DFT results

PET-OMAD-S (machine-learned potential) run on SrY3Zn2 (space group P4/mmm) (remark: without LO-TO splitting) finished: highest Γ-point phonon frequency = 145 cm⁻¹
PET-OMAD-S (machine-learned potential) run on Mg2AgInSe4 (space group I-42m) (remark: without LO-TO splitting) finished: highest Γ-point phonon frequency = 274 cm⁻¹
PET-OMAD-S (machine-learned potential) run on NaLiTe (space group P4/nmm) (remark: without LO-TO splitting) finished: highest Γ-point phonon frequency = 354 cm⁻¹
DFT-r2SCAN run on Pb4CdTe5 (space group R-3m) (remark: without LO-TO splitting) finished: highest Γ-point phonon frequency = 120 cm⁻¹
PET-OMAD-S (machine-learned potential) run on ZrPtGe (space group P6_3mc) (remark: without LO-TO splitting) finished: highest Γ-point phonon frequency = 225 cm⁻¹
DFT-PBEsol run on Ta3As (space group Pm-3n), on the lattice of V3As (remark: without LO-TO splitting) finished: highest Γ-point phonon frequency = 357 cm⁻¹
DFT-r2SCAN run on titanium dioxide(B), strained +2.25% in shear between [001] and [010] (remark: without LO-TO splitting) finished: highest Γ-point phonon frequency = 850 cm⁻¹ [experimental value: TiO2 (C2/m): highest zone-centre phonon = 857 cm⁻¹ (nanostructure, Raman spectroscopy)]
DFT-HSE06 run on YPd (space group Cmcm) (remark: without LO-TO splitting) finished: highest Γ-point phonon frequency = 168 cm⁻¹